Computed values

1. orthorhombic La4BiTe3 (space group Cmmm): HSE12s density of states within about 0.2 eV of the Fermi energy 0.471 states/eV per atom
2. SrRhAg2F8 (space group I-4m2), at 2 GPa: r²SCAN density of states within about 0.4 eV of the Fermi energy 0.373 states/eV per atom, degree of spin polarisation around EF 87.36 %, max. atomic spin moment ms 1.006 μ_B
3. cubic SrMoF6 (space group Fm-3m): r²SCAN (remark: doubtful: the run may have ended in a false, metastable or unconverged electronic or spin state) lowest zone-centre optic mode frequency (negative when imaginary) -1009 cm-1
4. orthorhombic LuSiNO2 (space group Imma), using the LuTiNO2 cell parameters: WC calculated band-gap energy 1.5 eV
5. trigonal Fe9Al3O2 (space group P-3m1): r²SCAN net magnetization 1.5 Bohr magnetons per atom
6. triclinic CoNi2Sb8 (space group P-1): GGA-PBEsol a-axis length 5.290 Å, unit-cell edge length b 6.371 Å, c 7.614 Å, crystallographic density Dx 7.993 g cm⁻³, mean nearest-neighbor separation 2.550 Å
7. orthorhombic Yb4SiSe3 (space group Fmmm): HSE12s calculated band-gap energy 0.0 eV
8. tetragonal Ni2NbGe2 (space group I4/mmm): HSE06 density of states within about 0.2 eV of the Fermi energy 0.298 states/eV per atom
9. cubic Pt7Ge (space group Fm-3m): PET-OMat-S (machine-learned potential) polycrystalline longitudinal elastic wave velocity vl 3.714 km/s, polycrystalline transverse sound velocity 1.333 km/s, Debye temperature from elastic constants 180.5 K
10. trigonal RaMgAsH (space group P3m1): GGA-PBEsol (remark: doubtful) conduction-band effective mass 0.27 mₑ
11. trigonal Ga2AlNAs2 (space group P3m1): r²SCAN+D4 density of states within about 0.4 eV of the Fermi energy 0.079 states/eV per atom
12. tetragonal Mg2SnSiN4 (space group I-42m), [001] axis strained by +1%, remaining dimensions unchanged: GGA-PBEsol optical transition energy (median) 6.697 eV, strain energy per atom 0.817 meV atom⁻¹, σ (uniaxial, tension positive) 2.348 GPa
13. trigonal Ti5Cu3Co2 (space group P3m1): PET-OMat-S (machine-learned potential) C44 26.79 GPa, Poisson's ratio (Hill) 0.416, polycrystalline longitudinal elastic wave velocity vl 4.573 km/s, polycrystalline transverse sound velocity 1.734 km/s, Debye temperature from elastic constants 241.2 K
14. cubic Ba2MnMoO6 (space group Fm-3m): optB88-vdW+SOC max. atomic spin moment ms 3.532 μ_B, highest atom-resolved orbital moment mL in absolute value 0.016 μ_B [measured: ordered moment = 4.04 μB (cubic rock-salt-ordered double perovskite, powder, for Mn, neutron diffraction)]
15. Mg5TeSe4 (space group Immm), +2% biaxial strain in the (100) plane: GGA-PBEsol calculated band-gap energy 0.7 eV
16. monoclinic K2Se5 (space group C2/m): LDA cell volume per atom 27 Å^3/atom